{"compound": "CdGeBr6", "space_group": "R3", "system": "sheet, 1 layer", "method": "HSE06@PBE", "calculated band-gap energy [eV]": 2.6}
{"compound": "Zn2NCl", "space_group": "#33", "system": "(100) face, 9.1 Å thick", "method": "DFT-PBE", "E_vac − E_VBM [eV]": 5.7}
{"compound": "pyrite iron diselenide", "system": "(001) face, 8.6 Å thick", "method": "DFT (r2SCAN)", "remark": "doubtful", "E_vac − E_VBM [eV]": 5.0}
{"compound": "Ge4SnSiN8", "space_group": "#160", "system": "neutral germanium vacancy defect (Vac_Ge) (4-fold site), 28 atoms/cell", "method": "DFT-PBE", "total spin magnetic moment of the cell [μB]": 4, "largest local magnetic moment (spin contribution) [μB]": 0.603}
{"compound": "rocksalt lithium bromide", "system": "chlorine incorporated on the bromine sublattice (Cl_Br), 1 out of 16", "method": "DFT-PBEsol", "ΔE_sub [eV]": -0.3}
{"compound": "AlInSb2", "space_group": "P-4m2", "method": "HSEsol", "remark": "doubtful: it includes the strain energy of another functional's geometry", "mixing energy relative to AlSb and InSb in the F-43m structure [meV/atom]": 5.042}
{"compound": "Sr2HfSnO6", "space_group": "I4/m", "system": "(100) surface, 8.5 Å film", "method": "RPBE", "conduction band minimum below the vacuum level [eV]": 2.8}
{"compound": "gallia (Ga2O3)", "system": "film with its surfaces parallel to the (100) planes, ca. 12 Å thick, outermost gallium exchanged for indium", "method": "HSE06@PBE", "calculated band-gap energy [eV]": 3.7}
{"compound": "ordered Si0.5Ge0.5O2", "space_group": "#173", "method": "WC", "remark": "doubtful: it includes the strain energy of another functional's geometry", "ΔEf [eV atom⁻¹]": -2.2}
{"compound": "anhydrous lithium hydroxide (LiOH)", "system": "neutral hydrogen vacancy defect (Vac_H) in a sheet, 24 atoms/cell", "method": "revPBE", "remark": "doubtful", "conduction band minimum below the vacuum level [eV]": 4.2}
{"compound": "lonsdaleite (carbon)", "space_group": "#194", "system": "(10-10) face, H-terminated 4.4 Å slab", "method": "vdW-DF", "calculated smallest direct gap [eV]": 3.322, "experimental value": "bulk C (Fd-3m): smallest direct gap 7.3 eV (ultraviolet reflectance with Kramers-Kronig analysis)"}
{"compound": "GaAgSSe", "space_group": "#9", "method": "DFT-PBEsol", "V/N [Å³ per atom]": 23}
{"compound": "ZrW2NbSi4", "space_group": "#6", "method": "PET-OMat-S (machine-learned potential)", "Voigt–Reuss–Hill shear modulus [GPa]": 91.49, "Hill-averaged Young's modulus [GPa]": 235.8, "highest zone-center phonon frequency of the computed cell [1/cm]": 444.2, "Poisson's ratio (Hill)": 0.288, "aggregate compressional wave velocity VP [km/s]": 5.870, "shear sound speed (polycrystalline) [km/s]": 3.200}
{"compound": "scandium orthoaluminate (ScAlO3)", "space_group": "#161", "method": "DFT-PBE", "ΔEf [eV atom⁻¹]": -3.2}
{"compound": "ordered Hf0.5Zr0.5N", "space_group": "#123", "system": "(110) face, 4.5 Å thick", "method": "rVV10", "vacuum work function [eV]": 3.3}
{"compound": "antimony selenide bromide (SbSeBr)", "space_group": "#62", "system": "iodine incorporated on the bromine sublattice (I_Br), 1 out of 8", "method": "DFT (r2SCAN)", "remark": "doubtful: it includes the strain energy of another functional's geometry", "ΔE_sub [eV]": 0.4}
{"compound": "Ga8Ca3", "space_group": "#12", "system": "tin incorporated on the gallium sublattice (Sn_Ga) (site 2 of 4), 1 out of 24", "method": "DFT (LDA)", "N(E) within ~0.4 eV of EF [states/eV per atom]": 0.320}
{"compound": "zinc metatitanate (ZnTiO3)", "space_group": "#33", "system": "(010) face, 7.6 Å thick", "method": "PBE+U", "E_vac − E_VBM [eV]": 7.0}
{"compound": "CdZnF4", "space_group": "Cmmm", "method": "PBE0@PBE", "calculated band-gap energy [eV]": 6.1}
{"compound": "Al5Ta3", "space_group": "#123", "system": "neutral tantalum vacancy defect (Vac_Ta) (site 1 of 3), 32-atom supercell, Al-rich conditions", "method": "DFT (r2SCAN)", "remark": "doubtful: it includes the strain energy of another functional's geometry", "E_form [eV]": 1.6}
{"compound": "SnGeSeTe", "space_group": "#160", "method": "r2SCAN+SOC", "remark": "doubtful: the gap is so narrow that the bands may be inverted", "mh* (harmonic average over directions) [mₑ]": 0.077}
{"compound": "NaMgBO3", "space_group": "C2/c", "system": "neutral Mg-on-Na antisite, 36-atom cell, from the pure elements", "method": "revPBE", "remark": "doubtful: it includes the strain energy of another functional's geometry", "E_form [eV]": 2.6}
{"compound": "ZrHfSr2O6", "space_group": "#87", "method": "hybrid DFT (HSE06)", "calculated band-gap energy [eV]": 5.4}
{"compound": "Ga3ScO6", "space_group": "#146", "method": "SevenNet-0 (machine-learned potential)", "C44 [GPa]": 64.02, "highest zone-center phonon frequency of the computed cell [1/cm]": 639.8, "Poisson's ratio (Hill)": 0.331, "aggregate compressional wave velocity VP [km/s]": 7.211, "shear sound speed (polycrystalline) [km/s]": 3.625, "Debye temperature ΘD from the average sound velocity [K]": 552.2}